Simulation summary

- cubic GaSb: PET-MAD-S 1.6 (machine-learned potential) Hill shear modulus 28.73 GPa, isotropic Young's modulus in the Voigt–Reuss–Hill (VRH) scheme 72.00 GPa, elastic constant C11 74.48 GPa, elastic constant C12 35.66 GPa, elastic constant C44 37.37 GPa, polycrystalline Poisson's ratio ν (Hill average) 0.253 [experiment: shear modulus 35.4 GPa (zincblende, isotropic polycrystal average), Young's modulus 88 GPa (zincblende, isotropic polycrystal average), C11 88.42 GPa (zincblende, 298 K), C12 40.23 GPa (single crystal, 300 K), C44 43.2 GPa (ZnS type, single crystal, adiabatic), Poisson's ratio 0.3 (sphalerite)]